DFT results

Ba2LaAg5S6 in C2/m was studied in HSE06 hybrid DFT, where its calculated lowest direct bandgap equals 2.39 eV.

CsLuSnS4 in P2_1 was studied in r2SCAN+rVV10, where its calculated lowest direct bandgap equals 2.87 eV.

Within HSE06 hybrid DFT, Ta3Te2Cl5 in P-1 is found to have a calculated lowest direct bandgap of 0.47 eV.

BaLuScO4 in C2/m was studied in r2SCAN meta-GGA, where its calculated lowest direct bandgap equals 4.35 eV.

Li2Mo3N2S4 in Cm was studied in HSE06 hybrid DFT, where its calculated lowest direct bandgap equals 1.87 eV.

Within HSE06 hybrid DFT, berndtite (SnS2) in P-3m1 is found to have a calculated lowest direct bandgap of 2.72 eV. Experimentally, it has a smallest direct gap of 2.88 eV (CdI2 type, single crystal, forbidden direct transitions, optical absorption).

LuOF in P4/nmm was studied in HSE06 hybrid DFT, where its calculated lowest direct bandgap equals 6.54 eV, its ρ equals 8.72 g/cm³ and its decomposition energy (negative if stable) equals 111 meV per atom.

Within HSE06 hybrid DFT, ThNF in F-43m is found to have a calculated lowest direct bandgap of 5.01 eV and a ρ of 9.66 g/cm³. In experiments on ThNF (R-3m), the band gap is 3.0 eV (approximate experimental value).

Within HSE06 hybrid DFT, ArNiF4 in P-1 is found to have a calculated lowest direct bandgap of 0.70 eV.

Cs2TlGaH4 in Amm2 was studied in HSE06 hybrid DFT, where its calculated lowest direct bandgap equals 1.12 eV.

Within r2SCAN+U, CaVSiO4 in Imma is found to have a calculated lowest direct bandgap of 2.53 eV.

Ba2NiTeO6 in Fm-3m was studied in HSE06 hybrid DFT, where its calculated lowest direct bandgap equals 3.33 eV.

Within GGA-PBE, SrFeO4 in I4_1/amd is found to have a calculated lowest direct bandgap of 0.98 eV.

In2TeS in R3m was studied in HSE06 hybrid DFT, where its calculated lowest direct bandgap equals 1.15 eV.

KCu2I3 in Cmcm was studied in HSE06 hybrid DFT, where its calculated lowest direct bandgap equals 3.65 eV.

TlSrPbTaO6 in P2_1 was studied in HSE06 hybrid DFT, where its calculated lowest direct bandgap equals 3.29 eV.

Within HSE06 hybrid DFT, CsK2AsO4 in I-42m is found to have a calculated lowest direct bandgap of 5.24 eV, a ρ of 3.54 g/cm³ and a decomposition energy (negative if stable) of 16 meV per atom.

NaPbSbTe3 in Cm was studied in HSE06 hybrid DFT, where its calculated lowest direct bandgap equals 0.94 eV.

Within HSE06 hybrid DFT, OsSbTe in P2_1/c is found to have a calculated lowest direct bandgap of 1.91 eV.

CuMoO4-III in P-1 was studied in r2SCAN meta-GGA, where its calculated lowest direct bandgap equals 1.32 eV.

Within r2SCAN meta-GGA, Ca2U2N5 in Cmcm is found to have a calculated lowest direct bandgap of 0.32 eV.

LiSrBi in P6_3/mmc was studied in HSE06 hybrid DFT, where its calculated lowest direct bandgap equals 1.20 eV, its ρ equals 5.71 g/cm³ and its decomposition energy (negative if stable) equals 12 meV per atom.

RbNaCdSe2 in Cccm was studied in HSE06 hybrid DFT, where its calculated lowest direct bandgap equals 2.34 eV.

CoTcO3 in P1 was studied in r2SCAN meta-GGA, where its calculated lowest direct bandgap equals 1.01 eV.